Q: What does DFT (PBEsol) give for the (001) A15 Ta surface (5.9 Å thick film)?
A: The density of states N(E) averaged over approximately EF ± 0.2 eV is 1.788 states/eV per atom.

Task: estimate the r²SCAN+rVV10 result for the (11-20) PtK2C2 surface [No. 164] (10.4 Å thick film).
Answer: surface formation energy 0.5 J m-2

Task: estimate the PET-OMat-S (machine-learned potential) result for the (0001) dhcp Co surface (9.9 Å thick film).
Answer: surface formation energy 2.1 J m-2
Experimentally, Co (Fm-3m) has a mean surface energy of 1.95 J/m² (solid-vapour, near melting point).

Q: What does PW91 give for the (101) Pb4SiGe surface [No. 123] (16.6 Å thick film)?
A: The WF is 3.7 eV.

Task: estimate the DFT (PBEsol) result for silver at the silicon position (Ag_Si) in HfSiO4 [No. 216] (1-in-4 replacement).
Answer: total spin moment ms of the cell 1 μ_B and largest local magnetic moment (spin contribution) 0.176 μ_B

Task: estimate the hybrid DFT (HSE06) result for AsSbCl3I3 [No. 143].
Answer: computed smallest direct gap 3.648 eV

Q: What does PET-OMAD-S+D3(BJ) (machine-learned potential) give for SiSeS [No. 46]?
A: The E_mix (ref. SiSe2 and SiS2, both Ibam) is 5.232 meV atom⁻¹.

Task: estimate the MACE-MPA-0 (machine-learned potential) result for NbTaCr2O8 [No. 21].
Answer: bulk modulus B 173 GPa
In the lab, NbTaCr2O8 (alloy, P42/mnm) shows a bulk modulus of 175 GPa (impulse excitation).

Task: estimate the DFT (PBEsol) result for Lu2O3 [No. 167].
Answer: E_form -3.6 eV/atom
Experiment gives Lu2O3 (Ia-3) a formation enthalpy of -3.895 eV/atom.

Task: estimate the DFT (PBE) result for InN.
Answer: computed max. energy gap near EF 0.211 eV and computed energy of the lowest unoccupied state relative to the highest occupied state 0.000 eV
Experimentally, it has a band gap of 0.7 eV (300 K, direct).

Task: estimate the PET-OMat-S+D3(BJ) (machine-learned potential) result for In4AsSbP2 [No. 38].
Answer: polycrystalline longitudinal elastic wave velocity vl 4.084 km/s, transverse elastic wave velocity in the polycrystal 2.199 km/s and elastic-constant Debye temperature TD 239.1 K

Q: What does EAM (force field) give for Al4MoTi [No. 10] (remark: doubtful: it relaxed to a cell whose proportions differ from the given one's by over 8%)?
A: The modulus of rigidity (Hill average) is 18.63 GPa and the Hill Young's modulus EH is 49.98 GPa.

Task: estimate the DFT (PBE) result for a neutral Ge vacancy in Ge3N4 [I-43d] (28-atom cell).
Answer: total spin moment ms of the cell 4 μ_B

Q: What does rev-vdW-DF2 give for a sheet of orthorhombic GeS [No. 62] (3 monolayers) (remark: doubtful)?
A: The harmonic mean of the directional hole effective masses is 1.865 m_0.

Q: What does DFT (r2SCAN) give for the (010) In2AlCu3O6 surface [No. 12] (9.5 Å thick film)?
A: The conduction band minimum below the vacuum level is 3.6 eV.

Q: What does DFT (PBEsol) give for a neutral phosphorus-on-chlorine antisite defect (P_Cl) in a sheet of WPCl (36 atoms/cell) (remark: doubtful)?
A: The total spin moment ms of the cell is 1.997 μ_B.

Task: estimate the DFT (PBEsol) result for a neutral La vacancy in La4Mg3Zn [Im-3m] (32-atom cell, from the pure elements) (remark: doubtful: it includes the strain energy of another functional's geometry).
Answer: defect formation enthalpy ΔHf 2.1 eV

Q: What does SevenNet-l3i5 (machine-learned potential) give for the (101) Pb2Rh surface [No. 140] (8.9 Å thick film)?
A: The surface formation energy is 0.5 J m-2.

Q: What does HSE06@PBE give for a sheet of BiSb3Se4Te2 [No. 6] (2 monolayers)?
A: The computed E_gap is 0.8 eV.

Q: What does DFT (PBEsol) give for the (010) Al2Ga2N3As surface [No. 8] (5.1 Å thick film)?
A: The computed smallest direct gap is 1.124 eV.

Task: estimate the DFT (PBEsol) result for Sb substituting for Pb (site 2 of 2) in Pb2SnTiO6 [R3m] (1 in 6) (remark: doubtful).
Answer: total spin moment ms of the cell 0.312 μ_B and largest local magnetic moment (spin contribution) 0.173 μ_B

Q: What does HSE06@PBE give for the (11-20) Zn2STe surface [No. 156] (4.0 Å thick film)?
A: The computed E_gap is 3.9 eV.
When bulk ZnS0.5Te0.5 (alloy) is measured, the band gap is 2.36 eV.

Task: estimate the PW91 result for the (11-20) CuPt-ordered GaInAs2 surface [No. 160] (8.3 Å thick film) (remark: doubtful: it includes the strain energy of another functional's geometry).
Answer: surface formation energy 0.4 J m-2

Task: estimate the DFT (PBEsol) result for Ga7P4Sb3 [No. 146].
Answer: computed E_gap 0.6 eV

Task: estimate the DFT (PBEsol) result for NiPdGeSi [No. 25].
Answer: lowest zone-center optical phonon frequency (negative if imaginary) 108.5 cm⁻¹

Q: What does DFT (r2SCAN) give for wurtzite BN?
A: The mean clamped-ion dielectric constant is 4.461, the n_avg (long-wavelength limit, mean over directions) is 2.112 and the birefringence n∥ − n⊥ relative to the optic axis is 0.035.
As measured, BN (cubic, F-43m) has a refractive index of 2.12. As measured, BN (hexagonal layered (hBN), P63/mmc) has a size of the birefringence of 0.9 (single crystal, at 250 nm, optically negative, imaging spectroscopic ellipsometry). As measured, BN (zincblende, F-43m) has an electronic permittivity of 4.5.

Q: What does DFT (r2SCAN) give for bcc Ni?
A: The net magnetic moment μ is 0.6 μ_B/atom.
In the lab, Ni (bcc, Im-3m) shows a saturation moment per atom of 0.52 μB (film, grown on GaAs(100), thickness up to 3.5 nm).

Task: estimate the DFT (PBE) result for the (001) MnP-type IrSi surface [No. 62] (6.3 Å thick film) (remark: doubtful: it includes the strain energy of another functional's geometry).
Answer: surface formation energy 2.1 J m-2

Q: What does hybrid DFT (HSE06) give for the (11-20) surface of AlBN2 [R3m] (14.2 Å film) (remark: doubtful: the cells may differ in a second way, such as a distortion that only some of them made, so their differences needn't come from the stated change)?
A: The VBM depth below vacuum is 5.6 eV.

Task: estimate the DFT (r2SCAN) result for the (100) o-HfO2 surface [No. 29] (5.3 Å thick film).
Answer: conduction band minimum below the vacuum level 3.0 eV
Measurements on HfO2 (phase not stated) find an electron affinity of 2.7 eV.

Task: estimate the DFT (PBEsol) result for a neutral titanium vacancy (V_Ti) in β-AuTi3 [No. 223] (32 atoms/cell).
Answer: density of states N(E) averaged over approximately EF ± 0.4 eV 1.162 states/eV per atom

Task: estimate the HSE06@PBE result for the (010) Al6As4SbP surface [No. 8] (18.4 Å thick film).
Answer: conduction band minimum below the vacuum level 4.1 eV